Computed values

With r2SCAN meta-GGA, we obtain for MgPd4Al3 (Im-3m) a volume per atom of 14.5 Å³/atom. Calculations on LuPtAs (F-43m) with r²SCAN+D4 yield a volume per atom of 20.2 Å³/atom. With r2SCAN meta-GGA, we obtain for NaCuIn2S4 (I-4) a volume per atom of 23.8 Å³/atom. Calculations on LiBaI3 (Cmcm) with r²SCAN+rVV10 yield a volume per atom of 35.9 Å³/atom. When NaH (Fm-3m) is measured, the volume is 14.53 Å³/atom (diffraction). With r2SCAN meta-GGA, we obtain for sodium hydride (P6_3/mmc) a volume per atom of 14.0 Å³/atom. With r²SCAN+rVV10, we obtain for NH4CuMoS4 (I-4) a volume per atom of 15.4 Å³/atom. With r2SCAN meta-GGA, we obtain for RhSbTe (P21/c) a volume per atom of 23.2 Å³/atom. Calculations on Cs2AuF (Cmcm) with r²SCAN+rVV10 yield a volume per atom of 34.1 Å³/atom. With r2SCAN meta-GGA, we obtain for Li2PdF4 (C2/m) a volume per atom of 12.5 Å³/atom. Measurements on Sr2Pd2In (C2/c) find a volume of 25.54 Å³/atom (diffraction). With r²SCAN+rVV10, we obtain for Sr2Pd2In (C2/c) a volume per atom of 25.2 Å³/atom. With DFT (PBEsol), we obtain for KAsH2 (C2) a volume per atom of 20.1 Å³/atom. With r2SCAN meta-GGA, we obtain for YBe2Al2 (I4/mmm) a volume per atom of 15.7 Å³/atom.